Simulation summary

## Mg3STe2 (P-3m1)
PBEsol results
remark: without LO-TO splitting
highest Γ-point phonon frequency: 302 1/cm

## SnRuGe (F-43m)
PET-OMat-S (machine-learned potential) results
remark: without LO-TO splitting
highest Γ-point phonon frequency: 170 1/cm

## Ga4N3As (P3m1), +1.5% uniaxial deformation along [1-100]
r2SCAN+SOC results
cell volume per atom: 13.9 Å³/atom

## ZrTiV4Mo6 (C2/m)
r2SCAN+SOC results
density of states N(E) averaged over approximately E_F ± 0.4 eV: 1.034 states/eV per atom

## CsBaF3 (R3c)
SevenNet-0 (machine-learned potential) results
cell volume per atom: 26.0 Å³/atom

## ordered Cd0.4Zn0.6S0.6Se0.4 (R3m)
r2SCAN results
computed band gap: 1.18 eV

## Ba3SiSe4O (R3m)
DD-r2SCANH results
computed band gap: 4.24 eV

## ordered In0.25Ga0.25Al0.5Sb0.25As0.75 (Cm)
r2SCAN results
m_e*: 0.08 m_0

## Mg2LaAs2 (P-3m1)
PET-OMat-S (machine-learned potential) results
formation energy per atom: -0.94 eV per atom

## spinel zinc gallium oxide (Fd-3m), -1.5% uniaxial deformation along [110]
HSE06 results
computed band gap: 4.38 eV

## silver gallium ditelluride (P-4m2)
r2SCAN results
B_0: 47 GPa
observed: AgGaTe2 (I-42d): bulk modulus 41.2 GPa (by x-ray diffraction under pressure, on a powder)

## VFeSb (P6_3/mmc)
r2SCAN results
remark: doubtful: the cells may be in different spin or electronic states, so their differences needn't come from the stated change
density of states N(E) averaged over approximately E_F ± 0.2 eV: 1.205 states/eV per atom
DOS spin polarization near E_F: 9.93 %
maximum local spin moment: 2.101 μ_B